Simulation summary

Q: What does r²SCAN give for Y2ZrSe5 (Pnma)?
A: The calculated min. direct gap is 1.24 eV.

Task: estimate the HSE06 result for orthorhombic NbAsO4 (Pna21).
Answer: calculated min. direct gap 4.20 eV and calculated fundamental gap including spin–orbit effects 4.14 eV

Q: What does HSE06 give for tetragonal double perovskite Sr2FeNbO6?
A: The calculated min. direct gap is 3.59 eV.

Task: estimate the HSE06 result for triclinic BiGeF5 (P1).
Answer: calculated min. direct gap 5.37 eV, calculated fundamental gap including spin–orbit effects 4.19 eV and calculated min. direct gap (incl. SOC) 4.38 eV

Q: What does HSE06 give for monoclinic C16H14OS (Pc)?
A: The calculated min. direct gap is 4.29 eV and the calculated fundamental gap including spin–orbit effects is 4.27 eV.

Task: estimate the r²SCAN result for monoclinic RbAc(HF2)2F2 (C2/c).
Answer: calculated min. direct gap 7.61 eV and calculated fundamental gap including spin–orbit effects 7.55 eV

Task: estimate the HSE06 result for C12H8Cl2O9Pb2S2 (P-1).
Answer: calculated min. direct gap 4.03 eV, calculated fundamental gap including spin–orbit effects 3.80 eV and calculated min. direct gap (incl. SOC) 3.80 eV

Q: What does HSE06 give for tetragonal CsGaF4 (P4/mmm)?
A: The calculated min. direct gap is 8.23 eV and the calculated fundamental gap including spin–orbit effects is 7.80 eV.

Q: What does HSE06 give for orthorhombic Rb2Be2Si2O7 (Pnn2)?
A: The calculated min. direct gap is 6.24 eV and the calculated fundamental gap including spin–orbit effects is 6.24 eV.

Q: What does r2SCAN+rVV10 give for triclinic PdBrCl3 (P1)?
A: The calculated min. direct gap is 0.61 eV.

Q: What does HSE06 give for K3Ho3PaS8 (R-3m) (remark: 4f levels left out)?
A: The calculated min. direct gap is 1.85 eV.

As measured, Ba2CdTeO6 (I4/m) has a band gap of 3.3 eV (powder, diffuse reflectance).
Q: What does HSE06 give for rhombohedral Ba2CdTeO6 (R-3)?
A: The calculated min. direct gap is 2.92 eV, the calculated fundamental gap including spin–orbit effects is 2.92 eV and the calculated min. direct gap (incl. SOC) is 2.92 eV.